First-principles data

[PBEsol] calcite-type aluminum orthoborate: ε(0) = 8.5
[PET-MAD-S 1.6 (machine-learned potential)] monoclinic indium gallium aluminum arsenide (In4GaAlAs6) (No. 8): incompressibility = 59 GPa
[PBE] Ge3SiO8 (Cmmm), +1% biaxial strain in the (100) plane: calculated minimum direct band gap = 1.627 eV
[PBE] monoclinic indium gallium aluminum nitride (InGa2Al3N6) (No. 8), at 8 GPa: first-shell N bond distance (max.) = 2.106 Å, dilatation ΔV/V = -4.183 %
[PBEsol] Sr2AuC (Cmcm): V/N = 24.3 Å^3/atom
[LDA] B2 ruthenium monosilicide: V/N = 12.2 Å^3/atom
[PBE] cubic In4 P1 Sb3 (No. 215): lattice parameter a = 6.464 Å, density = 5.259 g/cm^3, average nearest-neighbor distance = 2.727 Å
[PBEsol] monoclinic copper indium gallium oxide (Cu2InGaO4) (No. 10): effective mass of electrons = 0.47 m_e
[HSE06@PBE] monoclinic cadmium zinc sulfide (CdZnS2) (No. 8): calculated band gap = 2.54 eV
[PET-OMat-S (machine-learned potential)] rhombohedral scandium indium gallium nitride (Sc2In2GaN5) (No. 160): ΔEf = -0.66 eV/atom
[PBEsol] monoclinic O8 Si3 Sn1 (No. 5), at 10 GPa: mh* (harmonic average over directions) = 2.003 m_e
[HSE06@PBE] SiO2 (P6222), +1% uniaxial strain along [1-100]: calculated minimum direct band gap = 7.737 eV [lab value: unstrained SiO2 (P42/mnm): optical gap 8.75 eV (single crystal, 290 K, optical absorption threshold)]
[SevenNet-0 (machine-learned potential)] ZrTe2 (P-3m1) (remark: doubtful: it includes the strain energy of another functional's geometry): ΔEf = -0.89 eV/atom [lab value: formation enthalpy -1.016 eV/atom (powder, 298.15 K, fluorine combustion calorimetry)]
[PBEsol] tetragonal Fe2CoPd2 intermetallic (No. 107): max. atomic spin moment ms = 2.806 Bohr magnetons
[LAK] rhombohedral Ni3Cu3Sn2 intermetallic (No. 166): V/N = 13.9 Å^3/atom
[rev-vdW-DF2] rhombohedral tetratin triphosphide (No. 166), uniaxial [11-20] strain of +1.5%: V/N = 25.1 Å^3/atom
[PBEsol] orthorhombic ScVPt2 intermetallic (No. 38), at the lattice parameters of ScTaPt2: net spin moment = 0.21 μB per atom
[PBEsol] rhombohedral cobalt zinc telluride (CoZnTe2) (No. 160), uniaxial [1-100] strain of +3%: D(E) averaged from about 0.2 eV below to about 0.2 eV above EF = 0.687 states/eV per atom, mean Fermi velocity ⟨vF⟩ = 3.421 10⁵ m/s, spin polarisation in the vicinity of the Fermi level = -12.69 %, max. atomic spin moment ms = 1.319 Bohr magnetons, strain energy = 3.459 meV atom⁻¹, uniaxial tensile stress (negative in compression) = 1.570 GPa
[PBE] FeB-type titanium monosilicide: wavenumber of the lowest-lying optical phonon at the Brillouin zone centre (negative if imaginary) = 166.8 1/cm
[GFN1-xTB (tight binding)] PbSi3C2Ge2 (P3m1): V/N = 17.0 Å^3/atom
[PBE] hexagonal zinc metatitanate: wavenumber of the lowest-lying optical phonon at the Brillouin zone centre (negative if imaginary) = 126.9 1/cm, average high-frequency dielectric constant = 5.793, zero-frequency electronic refractive index (directional average) = 2.407, linear birefringence (e-ray index minus o-ray index) = -0.247
[PBE] rhombohedral magnesium zinc sulfide (MgZn4S5) (No. 160), +1% biaxial strain parallel to (0001): strain energy = 1.495 meV atom⁻¹, direction-averaged in-plane stress σip (positive for tension) = 1.296 GPa
[PBE] tetragonal barium zirconium tin oxide (Ba2ZrSnO6) (No. 123): effective mass of electrons = 0.28 m_e
[PBEsol] MnFe (Pm-3m), +3% uniaxial strain along [111]: lattice parameter a = 2.788 Å, density = 8.496 g/cm^3, average nearest-neighbor distance = 2.395 Å, distance from iron to the closest atom in its first coordination shell = 2.395 Å, first-shell Fe bond distance (max.) = 2.473 Å, mean lateral strain ε_lat = -0.659 %
[PBEsol] tetragonal IrCo2Pt intermetallic (No. 119): calculated band gap = 0.00 eV
[PBE] rhombohedral Al5 B1 N6 (No. 146): calculated band gap = 4.40 eV
[PBE] AlB5N6 (P3m1), +2% uniaxial strain along [1-100]: lattice parameter a = 2.691 Å, c lattice constant = 13.19 Å, density = 3.352 g/cm^3, average nearest-neighbor distance = 1.582 Å, distance from aluminum to the closest atom in its first coordination shell = 1.747 Å, first-shell Al bond distance (max.) = 1.908 Å
[rev-vdW-DF2] trigonal Mo5 S4 Se6 (No. 164), at the lattice parameters of Sn5S4Se6: net spin moment = 0.05 μB per atom
[PBEsol] L12 MnNi3 (Pm-3m): wavenumber of the lowest-lying optical phonon at the Brillouin zone centre (negative if imaginary) = 221.3 1/cm
[HSE06@PBE] trigonal Mo4 S5 Se3 (No. 156), -1% biaxial strain parallel to (0001): calculated minimum direct band gap = 1.338 eV
[PBEsol] cubic MgAgZn2 intermetallic (No. 225), at 12 GPa: V/N = 14.1 Å^3/atom
[PBEsol] hexagonal hafnium vanadium nitride (HfVN2) (No. 187): D(E) averaged from about 0.2 eV below to about 0.2 eV above EF = 0.432 states/eV per atom, mean Fermi velocity ⟨vF⟩ = 3.345 10⁵ m/s